Computed values

MoSTe (P-3m1), P substituting for S, under -0.8% of biaxial strain in the (0001) plane (on the ordered crystal's own axes), 1 in 8 by PBE+D3(BJ) -> a-axis length 3.292 Å, cell parameter along the c axis 12.87 Å, average distance from the dopant site to its 3 nearest neighbors 2.401 Å, per-atom volume change ΔV/V<sub>0</sub> -0.941 %
Zr2Ti3 (Cm), Ta substituting for Ti (site 2 of 6), 1 in 18 by PBEsol -> a-axis length 10.96 Å, lattice parameter b 3.083 Å, cell parameter along the c axis 11.30 Å, average distance from the dopant site to its 12 nearest neighbors 2.981 Å, per-atom volume change ΔV/V<sub>0</sub> 0.120 %
ScNbC<sub>2</sub> (R-3m, No. 166) by PBEsol -> a-axis length 3.175 Å, cell parameter along the c axis 15.77 Å
NbSiC<sub>2</sub> (R3m, No. 160), Al-on-Si substitution, 14.3% Al-doped by PBEsol -> a-axis length 3.212 Å, cell parameter along the c axis 16.46 Å, average distance from the dopant site to its 4 nearest neighbors 2.052 Å, per-atom volume change ΔV/V<sub>0</sub> 1.030 %
ordered InP<sub>0.5</sub>Sb<sub>0.5</sub> (P-4m2, No. 115) by PBEsol -> a-axis length 4.372 Å, cell parameter along the c axis 6.227 Å
ordered Ga<sub>0.5</sub>Al<sub>0.5</sub>P (P3m1, No. 156), Mg-on-Al substitution (site 2 of 3), 1 out of 9 by r²SCAN -> a-axis length 3.879 Å, cell parameter along the c axis 18.96 Å, average distance from the dopant site to its 4 nearest neighbors 2.492 Å, per-atom volume change ΔV/V<sub>0</sub> 0.895 %
ZrTi<sub>2</sub>N<sub>3</sub> (I4/mmm, No. 139) by PBE -> a-axis length 3.111 Å, cell parameter along the c axis 13.14 Å, density ρ 5.977 g/cm^3, mean nearest-neighbour (NN) spacing 2.102 Å, smallest interatomic separation 2.053 Å
Zn2CdS3 (Cmc21) by r²SCAN -> a-axis length 11.77 Å, lattice parameter b 6.800 Å, cell parameter along the c axis 6.396 Å, density ρ 4.403 g/cm^3, mean nearest-neighbour (NN) spacing 2.370 Å, smallest interatomic separation 2.335 Å
Sn<sub>5</sub>SiGe<sub>6</sub> (P3m1, No. 156), Sb-on-Sn substitution (site 4 of 5), 20% Sb-doped by PBEsol -> a-axis length 4.313 Å, average distance from the dopant site to its 4 nearest neighbors 2.707 Å, per-atom volume change ΔV/V<sub>0</sub> 2.034 %
Ge<sub>2</sub>Y<sub>2</sub>Te<sub>5</sub> (P-3m1, No. 164) by rev-vdW-DF2 -> a-axis length 4.297 Å, cell parameter along the c axis 17.39 Å
MoVS4 (P-6m2), Fe substituting for V, 1 in 4 by r2SCAN+D3(BJ) (remark: doubtful) -> a-axis length 3.154 Å, cell parameter along the c axis 12.14 Å, average distance from the dopant site to its 6 nearest neighbors 2.298 Å, per-atom volume change ΔV/V<sub>0</sub> -1.141 %
α-Fe, Zn substitutional, 3.12% Zn-doped by r²SCAN -> a-axis length 2.864 Å, average distance from the dopant site to its 8 nearest neighbors 2.511 Å, per-atom volume change ΔV/V<sub>0</sub> 0.351 %
ordered In<sub>0.25</sub>Ga<sub>0.5</sub>Al<sub>0.25</sub>As (P1, No. 1) by LDA -> a-axis length 4.045 Å, lattice parameter b 7.008 Å, cell parameter along the c axis 7.023 Å
Mg<sub>3</sub>Sc (Pm-3m, No. 221), Li-on-Mg substitution, 1 out of 24 by PBEsol -> a-axis length 4.476 Å, average distance from the dopant site to its 12 nearest neighbors 3.156 Å, per-atom volume change ΔV/V<sub>0</sub> -0.274 %
ε-Ag<sub>3</sub>Sn (Pmmn, No. 59) by PBE -> a-axis length 4.877 Å, lattice parameter b 6.057 Å, cell parameter along the c axis 5.260 Å, density ρ 9.455 g/cm^3, mean nearest-neighbour (NN) spacing 2.986 Å, smallest interatomic separation 2.981 Å; vs experimental value: a = 4.78, b = 5.968, c = 5.184 Å (diffraction, on the paper's own axes), density = 9.93 g/cm³ (Cu3Ti type (oP8))
Pt3Sn (Cmmm), Bi substituting for Sn, under -1.5% of biaxial strain in the (110) plane, 1 in 8 by PBEsol -> a-axis length 5.581 Å, lattice parameter b 5.826 Å, cell parameter along the c axis 3.946 Å, average distance from the dopant site to its 12 nearest neighbors 2.874 Å, per-atom volume change ΔV/V<sub>0</sub> 0.950 %
quartz-type GeO<sub>2</sub> by PBEsol -> a-axis length 4.988 Å, cell parameter along the c axis 5.691 Å; vs experimental value: a = 4.972, c = 5.648 Å (quartz type)
ordered Ta<sub>0.5</sub>Nb<sub>0.5</sub>SeTe (P-6m2, No. 187) by PBE+D3(BJ) -> a-axis length 3.510 Å, cell parameter along the c axis 13.09 Å
RuIr<sub>3</sub>O<sub>8</sub> (Cmmm, No. 65), In-on-Ir substitution (site 1 of 2), 1 out of 6 by r²SCAN -> a-axis length 6.399 Å, lattice parameter b 6.434 Å, cell parameter along the c axis 6.370 Å, average distance from the dopant site to its 6 nearest neighbors 2.097 Å, per-atom volume change ΔV/V<sub>0</sub> 2.368 %
face-centered cubic Pt by PBE -> a-axis length 3.964 Å; vs experimental value: a = 3.924 Å (291 K, X-ray diffraction)
ScSbSe<sub>2</sub>Te (R3m, No. 160) by r2SCAN+D3(BJ) -> a-axis length 4.012 Å, cell parameter along the c axis 29.19 Å, density ρ 5.536 g/cm^3, mean nearest-neighbour (NN) spacing 2.800 Å, mean Sb–neighbor distance (6 nearest neighbors) 2.915 Å
TaW<sub>2</sub>Mo (C2/c, No. 15) by PBEsol -> a-axis length 6.355 Å, lattice parameter b 8.951 Å, cell parameter along the c axis 5.504 Å, density ρ 16.71 g/cm^3, mean nearest-neighbour (NN) spacing 2.744 Å, conventional unit cell angle β 125.1 °
Zr2Ti3N5 (C2/m), Pb substituting for Ti (site 1 of 2), 1 in 9 by PBE -> a-axis length 10.47 Å, lattice parameter b 3.168 Å, cell parameter along the c axis 7.781 Å, average distance from the dopant site to its 6 nearest neighbors 2.422 Å, per-atom volume change ΔV/V<sub>0</sub> 4.811 %
CaF<sub>2</sub> (Fm-3m, No. 225) by PBEsol -> a-axis length 5.419 Å, density ρ 3.258 g/cm^3, mean nearest-neighbour (NN) spacing 2.347 Å, mean Ca–neighbor distance (8 nearest neighbors) 2.347 Å; vs experimental value: a = 5.47 Å (fluorite), density = 3.18 g/cm³ (cubic, 293 K)